When Zr3O in R-3c (+1.5% uniaxial strain along [0001]) is calculated with PET-MAD-S 1.6 (machine-learned potential), the cell volume per atom is 18.1 Å³ per atom. Experimentally, unstrained Zr3O (R-3c) has a volume of 17.83 Å³/atom (diffraction). We ran GGA-PBEsol on Co1 Fe1 in P4/nmm, #129 and found that its a is 2.433 angstrom, its unit cell dimension c is 7.297 angstrom, its ρ is 8.825 g/cm³ and its mean nearest-neighbour distance is 2.417 angstrom. In experiments on Co1 Fe1 (wairauite, Pm-3m), the density is 8.2 g/cm³. We ran GGA-PBEsol on Mo3 Nb1 W2 in C2/m, #12 (+1.6% biaxial strain in the (010) plane) and found that its electronic DOS in a window of about ±0.2 eV centered on the Fermi energy is 0.469 states/eV per atom, its total energy per atom referenced to zero strain is 10.45 meV per atom and its mean biaxial stress (tension positive) is 6.788 GPa. We ran GGA-PBEsol on ordered Cd<sub>0.5</sub>Zn<sub>0.5</sub>S in P3m1, #156 (+2% uniaxial strain along [0001], other dimensions held) and found that its directional harmonic mean hole mass ⟨1/m<sub>h</sub>*⟩⁻¹ is 0.422 m₀, its total energy per atom referenced to zero strain is 3.129 meV per atom and its uniaxial stress (tension positive) is 2.482 GPa. When an atomically thin sheet of S1 Se1 Ti1 is calculated with GGA-PBEsol, the mean nearest-neighbour distance is 2.444 angstrom, the thickness between the outermost atoms is 3.192 angstrom, the a is 3.392 angstrom, the b-axis length is 5.910 angstrom and the average distance from the Ti site to its 6 nearest neighbors is 2.467 angstrom. When Co1 Mo1 Ti1 in Ima2, #46 is calculated with EAM (force field), the cell volume per atom is 14.8 Å³ per atom. We ran GGA-PBEsol on Ag1 Cr1 S1 Se1 in R3m, #160 (+1% uniaxial strain along [0001]) and found that its a is 3.566 angstrom, its unit cell dimension c is 20.57 angstrom, its ρ is 5.959 g/cm³, its mean nearest-neighbour distance is 2.417 angstrom, its minimum first-shell distance around Ag is 2.394 angstrom and its longest Ag bond length in the first coordination shell is 2.394 angstrom. We ran GGA-PBE on As1 In3 Sb2 in Imm2, #44 (-0.75% uniaxial strain along [100]) and found that its cell volume per atom is 34.0 Å³ per atom. When half-Heusler TaFeSb in F-43m, #216 is calculated with WC, the stiffness matrix element C44 is 80.35 GPa, the Poisson's ratio (Voigt–Reuss–Hill average) is 0.288, the longitudinal wave speed c<sub>L</sub> in a polycrystal is 5.234 km s⁻¹, the transverse wave speed c<sub>T</sub> in a polycrystalline solid is 2.857 km s⁻¹ and the Debye temperature derived from elastic moduli is 368.4 K. We ran rVV10 on Pt1 S2 in P-3m1, #164 (-1% biaxial strain in the (0001) plane) and found that its cell volume per atom is 19.1 Å³ per atom. In the lab, unstrained Pt1 S2 (P-3m1) shows a volume of 18.26 Å³/atom (diffraction). When an atomically thin sheet of As1 Se1 Sn1 is calculated with PBE+D3(BJ), the EA is 4.01 eV. When Co2 Si2 Ti1 V1 in Pmc2<sub>1</sub>, #26 is calculated with PET-OMat-S (machine-learned potential), the cell volume per atom is 12.5 Å³ per atom. We ran GGA-PBEsol on Hf4Zr3N7 in R-3m (+1% uniaxial strain along [0001]) and found that its cell volume per atom is 11.6 Å³ per atom. When Au8 Mn6 Ni8 Si7 in Fm-3m, #225 is calculated with GGA-PBE, the maximum local spin moment is 3.740 μB. We ran PET-MAD-S 1.6 (machine-learned potential) on 27R-SiC (+1.6% uniaxial strain along [11-20], other dimensions held) and found that its total energy per atom referenced to zero strain is 3.669 meV per atom and its uniaxial stress (tension positive) is 7.015 GPa. When TiMo3Al2C2 in P3m1 (+2% uniaxial strain along [0001], other dimensions held) is calculated with LDA (remark: doubtful: the k-mesh, or the interpolation on it, may be too coarse), the electronic DOS in a window of about ±0.2 eV centered on the Fermi energy is 0.401 states/eV per atom. We ran GGA-PBEsol on Bi2 Ca1 Pb1 in P4/mmm, #123 (on the lattice of LaBi2Pb) and found that its mean nearest-neighbour distance is 3.434 angstrom and its average distance from the Ca site to its 12 nearest neighbors is 3.490 angstrom. When rocksalt YSb is calculated with LDA, the cell volume per atom is 27.8 Å³ per atom. Experimentally, YSb (Fm-3m) has a volume of 29.28 Å³/atom (diffraction). When Cl1 F4 K1 in I4/mcm, #140 is calculated with GGA-PBEsol, the formation energy from the elements is -1.53 eV/atom. We ran GGA-PBEsol on Ba2 O6 Pb1 Ti1 in Pmm2, #25 (-3.6% uniaxial strain along [100]) (remark: doubtful: two programs disagree under PBEsol) and found that its directional harmonic mean hole mass ⟨1/m<sub>h</sub>*⟩⁻¹ is 2.449 m₀. We ran MACE-MPA-0 (machine-learned potential) on CuGa2Al3O8 in P1 (remark: doubtful) and found that its cell volume per atom is 10.3 Å³ per atom. We ran PBE+D3(BJ) on ordered Mg<sub>0.2</sub>Zn<sub>0.8</sub>S in R3m, #160 and found that its directional harmonic mean hole mass ⟨1/m<sub>h</sub>*⟩⁻¹ is 0.472 m₀. When Fe2CoNi in P4/mmm is calculated with LDA, the electronic DOS in a window of about ±0.2 eV centered on the Fermi energy is 1.345 states/eV per atom, the near-E<sub>F</sub> spin polarization is -77.21 % and the maximum local spin moment is 2.643 μB. We ran GGA-PBE on Cu1 S1 in P6<sub>3</sub>mc, #186 and found that its formation energy from the elements is -0.17 eV/atom. Measurements on Cu1 S1 (P63/mmc) find a formation enthalpy of -53.1 kJ/mol, or -0.275 eV/atom (298 K). When fcc Cu is calculated with LDA, the electronic DOS in a window of about ±0.2 eV centered on the Fermi energy is 0.298 states/eV per atom and the mean Fermi speed is 10.96 10⁵ m/s. When Al1 Co6 P4 in P-6m2, #187 is calculated with LDA, the calculated band gap E<sub>g</sub> is 0.00 eV. When Ca1 O6 Sr1 Ti2 in Pmm2, #25 (+0.75% uniaxial strain along [100]) is calculated with GGA-PBE, the total energy per atom referenced to zero strain is 0.416 meV per atom and the uniaxial stress (tension positive) is 1.470 GPa. We ran MACE-MPA-0 (machine-learned potential) on Ge1 Hf1 O7 Y2 in Cm, #8 (remark: without LO-TO splitting) and found that its highest phonon wavenumber at q = 0 (without LO–TO splitting) is 816 cm-1. When Br1 Na2 P1 Rb2 in P4mm, #99 is calculated with LDA, the lowest zone-center optical phonon frequency (negative if imaginary) is 49.66 cm-1. We ran rigid-ion Morse (force field) on MnZnO2 in Pmc21 (-3% biaxial strain in the (001) plane) and found that its cell volume per atom is 12.4 Å³ per atom. When Cr2PCl in P-4m2 is calculated with GGA-PBE, the calculated band gap E<sub>g</sub> is 0.00 eV. We ran PW91 on PbSi2C3 in P3m1 and found that its formation energy from the elements is 0.58 eV/atom.